DFT results

compound  symmetry  case  method  result  experimental value
tetragonal CaSrO2  No. 123  -  HSE06  calculated density 4.260 g/cm^3; average nearest-neighbour interatomic distance 2.495 Å; lattice parameter along the a axis 3.532 Å; unit-cell edge length c 4.990 Å; average Sr-site bond length (6 nearest neighbors) 2.497 Å  -
In3AlAs2Bi2  P3m1  -  r2SCAN  calculated density 6.149 g/cm^3; average nearest-neighbour interatomic distance 2.681 Å; lattice parameter along the a axis 4.448 Å; unit-cell edge length c 14.80 Å; average Bi-site bond length (4 nearest neighbors) 2.850 Å  -
TaVAl2  P4/mmm  -  r2SCAN  calculated density 7.706 g/cm^3; average nearest-neighbour interatomic distance 2.746 Å; lattice parameter along the a axis 2.751 Å; unit-cell edge length c 8.138 Å; average Ta-site bond length (12 nearest neighbors) 2.841 Å  -
hexagonal SnZnCa  No. 194  -  PBEsol  calculated density 5.233 g/cm^3; average nearest-neighbour interatomic distance 2.851 Å; lattice parameter along the a axis 4.557 Å; unit-cell edge length c 7.911 Å; average Sn-site bond length (3 nearest neighbors) 2.631 Å  -
In4GaP4As  Imm2  -  r2SCAN  calculated density 4.814 g/cm^3; average nearest-neighbour interatomic distance 2.518 Å; lattice parameter along the a axis 4.133 Å; lattice constant b 4.133 Å; unit-cell edge length c 29.40 Å; average As-site bond length (4 nearest neighbors) 2.608 Å  -
hexagonal ZnTi3C2  No. 194  -  r2SCAN  calculated density 5.139 g/cm^3; average nearest-neighbour interatomic distance 2.224 Å; lattice parameter along the a axis 3.064 Å; unit-cell edge length c 18.51 Å; average Zn-site bond length (12 nearest neighbors) 2.964 Å  a = 3.094, c = 18.721 Å (powder XRD)
orthorhombic Nb2Ti2ZrHfN6  No. 38  -  r2SCAN  calculated density 8.130 g/cm^3; average nearest-neighbour interatomic distance 2.136 Å; lattice parameter along the a axis 4.416 Å; lattice constant b 4.416 Å; unit-cell edge length c 13.31 Å; mean bond length at the Zr site for 6-fold coordination 2.210 Å  -
rhombohedral Ga3In2N5  No. 160  -  r2SCAN  calculated density 6.489 g/cm^3; average nearest-neighbour interatomic distance 1.991 Å; lattice parameter along the a axis 3.316 Å; unit-cell edge length c 41.02 Å; average N-site bond length (4 nearest neighbors) 2.040 Å  -
cubic Al4Cr  No. 229  -  r2SCAN  calculated density 2.925 g/cm^3; average nearest-neighbour interatomic distance 2.452 Å; lattice parameter along the a axis 5.663 Å; mean bond length at the Al site for 2-fold coordination 2.452 Å  -
AgCu5  P4/mmm  -1.5% uniaxial strain along [110]  r2SCAN  calculated density 9.466 g/cm^3; average nearest-neighbour interatomic distance 2.524 Å; longest center-to-vertex distance in the Cu coordination polyhedron 2.750 Å  -
Sr2CaAl3  P4/mmm  -  r2SCAN  calculated density 2.823 g/cm^3; average nearest-neighbour interatomic distance 3.300 Å; lattice parameter along the a axis 3.827 Å; unit-cell edge length c 11.90 Å; first-shell ⟨d⟩ at the Al site 3.512 Å  -
Sc4Pd4AgAu3  Imm2  -  r2SCAN  calculated density 10.26 g/cm^3; average nearest-neighbour interatomic distance 2.803 Å; lattice parameter along the a axis 4.890 Å; lattice constant b 9.787 Å; unit-cell edge length c 8.818 Å; mean bond length at the Ag site for 10-fold coordination 2.888 Å  -